NbCo5 (Cmmm); r2SCAN meta-GGA; magnetic moment 1.08 μB/atom
MnCo4Ni4 intermetallic, (100)-oriented film, thickness t ≈ 11 Å (ordered-cell indices), Pt substitution at the outermost Ni sites; DFT (PBEsol); magnetic moment 1.35 μB/atom
CoNi intermetallic (R-3m, no. 166), (10-11) surface plane, d_slab = 8.5 Å; r²SCAN+rVV10; magnetic moment 1.31 μB/atom
TaCoAl2 (P4/mmm), (110) surface, 8.0 Å film; DFT (PBEsol); magnetic moment 0.12 μB/atom
Fe2Co3Pd3 intermetallic (P3m1, no. 156), (11-20) surface plane, d_slab = 6.6 Å; HISS; magnetic moment 1.71 μB/atom
hafnium chromium silicide Hf2CrSi2 (P4/mbm, no. 127), (100) surface plane, d_slab = 16.0 Å; DFT (PBEsol); magnetic moment 0.19 μB/atom
Co3Ni intermetallic (Pmmn, no. 59); HSE06 hybrid DFT; magnetic moment 1.57 μB/atom
NaMoF6 (Fm-3m); HSE06 hybrid DFT; magnetic moment 0.12 μB/atom
Mn4FePtNi4 intermetallic, (110)-oriented film, thickness t ≈ 9 Å (ordered-cell indices), Cr substitution at the outermost Mn sites; r2SCAN meta-GGA; magnetic moment 2.26 μB/atom
potassium hexabromoiridate(IV) (C2/m, no. 12); PBEsol+SOC; magnetic moment 0.00 μB/atom
Nb7Mn6 intermetallic (R-3m, no. 166), (10-11) surface plane, d_slab = 4.2 Å; r2SCAN meta-GGA; magnetic moment 1.42 μB/atom
Mn2Fe3Pd (C2/m); DFT (PBEsol) (remark: doubtful); magnetic moment 0.31 μB/atom
FeCo2Pt intermetallic, (100)-oriented film, t ≈ 7 Å, outermost Fe atoms replaced with Mn; HSE06 hybrid DFT; magnetic moment 2.05 μB/atom
Mg3La2Co2 intermetallic (C2/m, no. 12), (100) surface plane, d_slab = 14.9 Å; r2SCAN meta-GGA; magnetic moment 0.18 μB/atom
NaNiO2 (P21/c), (010) surface, 13.5 Å film; DFT (PBEsol); magnetic moment 0.25 μB/atom
Fe2Co2Al7 (C2/m), (010) surface, 11.1 Å film; HSE06 hybrid DFT; magnetic moment 0.63 μB/atom
iron cobalt germanide Fe2Co2Ge (R-3m, no. 166), (0001) surface plane, d_slab = 8.2 Å; DFT-LDA; magnetic moment 1.56 μB/atom
tungsten vanadium oxide WVO4 (Pmn21, no. 31); r²SCAN+rVV10; magnetic moment 0.36 μB/atom
scandium vanadium oxide ScVO3 (Pnma, no. 62); r2SCAN meta-GGA; magnetic moment 0.40 μB/atom
cesium neptunium bromide Cs2NpBr6 (Fm-3m, no. 225), (111) surface plane, d_slab = 12.7 Å; HISS; magnetic moment 0.33 μB/atom
Co3Pt2Al intermetallic, (110)-oriented film, ~8 Å thick ({110} of the parent tetragonal lattice), outermost Al replaced by Cu; DFT (PBEsol); magnetic moment 0.91 μB/atom
CrFe3Ir4 intermetallic (I4/mmm, no. 139), (100) surface plane, d_slab = 3.7 Å; r2SCAN meta-GGA (remark: doubtful); magnetic moment 1.15 μB/atom
Mn3PtNi4 intermetallic (Cmmm, no. 65); r²SCAN+rVV10; magnetic moment 1.76 μB/atom
Ti2Ag3 intermetallic (P4/nmm, no. 129), (100) surface plane, d_slab = 6.7 Å; r2SCAN meta-GGA; magnetic moment 0.53 μB/atom
Zr5RuCo4 (P4/mmm), (110) surface, 9.0 Å film; DFT (PBEsol); magnetic moment 0.00 μB/atom
copper manganese bismuth selenide CuMnBiSe3 (P21/m, no. 11), (001) surface plane, d_slab = 16.5 Å; DFT (PBEsol) (remark: not the ground state); magnetic moment 0.83 μB/atom
CrSb3S8 (R-3m, no. 166), 2D form, 2L; MS0; magnetic moment 0.15 μB/atom
KOsOBr4 (C2/m); vdW-DF-cx; magnetic moment 0.00 μB/atom
DyAgSn intermetallic (P63mc, no. 186); HSE06 hybrid DFT; magnetic moment 1.57 μB/atom
MnFe (R-3m), (11-20) surface, 6.1 Å film; MS1 (remark: doubtful: the cells may be in different spin or electronic states, so their differences needn't come from the stated change); magnetic moment 1.34 μB/atom
Fe5Pt5Pd2 intermetallic (C2/m, no. 12), (100) surface plane, d_slab = 12.1 Å; DFT (PBEsol); magnetic moment 1.44 μB/atom
VRuCoGa (P4mm); MVS; magnetic moment 0.30 μB/atom [experiment: VRuCoGa (alloy, Pm-3m): saturation moment per atom 0.21 μB (5 K, VSM magnetisation isotherm up to 40 kOe)]